DFT results

CsPbBr3 (space group Cmcm, No. 63)
functional: r2SCAN
harmonic mean of the directional hole effective masses: 0.653 mₑ
VRH shear modulus G: 7.19 GPa
isotropic Young's modulus in the Voigt–Reuss–Hill (VRH) scheme: 18.92 GPa
ν_VRH: 0.317
speed of sound (longitudinal, polycrystalline): 2.325 km/s
transverse sound velocity vt of the polycrystalline aggregate: 1.204 km/s
lab value: CsPbBr3 (Pnma): hole mass 0.24 m_e (single crystal, angle-resolved photoelectron spectroscopy), Young's modulus 15.8 GPa

Ta3NbMo4 (space group Im-3m)
functional: LDA
theoretical VBM–CBM gap: 0.00 eV

Ti3Fe2Al (space group P4/mmm, No. 123)
functional: PBEsol
average volume per atom: 13.5 Å3/atom

Pd4Ag3Cu (space group C2/m, No. 12)
functional: r2SCAN
density of states within about 0.4 eV of the Fermi energy: 0.502 states/eV per atom

InGaAlP3 (space group Cc), (010) surface, 17.8 Å film
functional: HISS
theoretical min. direct gap: 2.666 eV

MgCe2Ni2(100) surface (space group P4/mbm, No. 127), 11.2 Å slab
functional: PBEsol
electron work function: 2.85 eV

TiSn2O6 (space group P42/mnm, No. 136), substitutional F impurity at the O site (site 2 of 2), substitution level 1/24
functional: SevenNet-l3i5 (machine-learned potential)
substitutional energy: -0.36 eV

Na2Li2IrO4 (space group C2/m), neutral O vacancy (3-fold site), 27-atom cell
functional: PBEsol
total magnetization of the cell: 3 μ_B
maximum local spin moment: 0.530 μ_B

AlB4P3As2 (space group R3m, No. 160), substitutional N impurity at the As site (4-fold site), substitution level 1/14
functional: LDA
theoretical E_gap (HOMO-LUMO): 0.000 eV

MgS (space group F-43m), neutral S interstitial, 54-atom cell, Mg-rich
functional: MACE-MPA-0 (machine-learned potential)
formation energy E_f: 4.41 eV

ScTiTaO6(100) surface (space group P42nm, No. 102), 9.4 Å slab
functional: GAM
remark: doubtful: it includes the strain energy of another functional's geometry
surface formation energy: 0.70 J/m²

Cu2SnCl6 (space group R3, No. 146)
functional: rVV10
harmonic mean of the directional hole effective masses: 3.232 mₑ
VRH shear modulus G: 8.48 GPa
isotropic Young's modulus in the Voigt–Reuss–Hill (VRH) scheme: 22.40 GPa
elastic stiffness constant C11: 43.70 GPa
elastic stiffness constant C12: 20.40 GPa

ordered W0.6Mo0.4Si2 (space group I4/mmm, No. 139), substitutional Sb impurity at the Si site (site 2 of 5), doped with 10% antimony
functional: HSE06
density of states within about 0.4 eV of the Fermi energy: 0.164 states/eV per atom

Ca2CuAl3 (space group P63/mmc, No. 194)
functional: SevenNet-l3i5 (machine-learned potential)
average volume per atom: 20.4 Å3/atom

PdGa3Sn(010) surface (space group P21/m, No. 11), 3.9 Å slab
functional: r2SCAN
density of states within about 0.2 eV of the Fermi energy: 0.333 states/eV per atom

Fe3Al2Si3 (space group P-1), Ge substituting for Si (6-fold site), 1 in 12
functional: PBEsol
theoretical largest energy gap near the Fermi level: 0.214 eV
theoretical E_gap (HOMO-LUMO): 0.214 eV
lab value: undoped Fe3Al2Si3 (P-1): band gap 0.18 eV (polycrystal, Arrhenius plot of resistivity)